Relaxed structures from a DFT study of BP (F-43m) with Se on 3.12% of the P sites (1.3×10²¹ cm⁻³); periodic array of neutral dopants, at the undoped r2SCAN lattice

They can include metastable forms, forms that only their symmetry keeps from distorting, and reference structures, such as a clean host or a free molecule. Many lattices were held, and may come from another functional.

A doped cell (32 B, 31 P and 1 Se atoms), relaxed in r2SCAN on the undoped crystal's lattice:
64
Lattice="9.0723 0 0 0 9.0723 0 0 0 9.0723" pbc="T T T"
B 9.07 0.003 0
B 6.804 2.269 0
B 4.534 4.538 0.003
B 2.267 6.806 0.003
P 1.148 1.131 1.122
P 5.653 1.141 1.122
P 3.402 3.406 1.136
P 7.931 3.419 1.122
P 1.134 5.673 1.136
P 5.667 5.671 1.136
P 3.399 7.939 1.136
P 7.942 7.925 1.122
B 0.063 2.334 2.207
B 6.739 9.01 2.207
B 2.27 0.003 2.272
B 4.532 2.269 2.272
B 2.272 4.544 2.268
B 6.804 4.541 2.272
B 4.529 6.801 2.268
B 9.07 6.803 2.272
P 3.401 1.136 3.406
Se 7.937 1.136 3.405
P 1.148 3.42 3.411
P 5.653 3.419 3.4
P 3.401 5.672 3.406
P 7.937 5.672 3.406
P 1.148 7.925 3.4
P 5.653 7.925 3.411
B 4.532 0.003 4.538
B 2.27 2.269 4.539
B 4.529 4.544 4.543
B 9.07 4.541 4.539
B 2.272 6.801 4.543
B 6.804 6.803 4.539
B 6.738 2.335 4.604
B 0.063 9.01 4.604
P 1.148 1.142 5.689
P 5.653 1.131 5.689
P 3.399 3.406 5.675
P 7.942 3.42 5.689
P 1.134 5.671 5.675
P 5.667 5.674 5.675
P 3.402 7.939 5.675
P 7.931 7.925 5.689
B 6.804 0.003 6.81
B 4.529 2.273 6.813
B 9.07 2.269 6.81
B 2.267 4.538 6.808
B 6.799 4.544 6.813
B 0.002 6.801 6.813
B 4.534 6.806 6.808
B 2.272 9.071 6.813
P 3.401 1.136 7.942
P 7.937 1.136 7.941
P 1.134 3.406 7.941
P 5.667 3.406 7.943
P 3.401 5.672 7.942
P 7.937 5.672 7.942
P 1.134 7.939 7.943
P 5.667 7.939 7.941
B 2.272 2.274 9.07
B 0.002 4.544 9.07
B 6.799 6.801 9.07
B 4.529 9.071 9.07
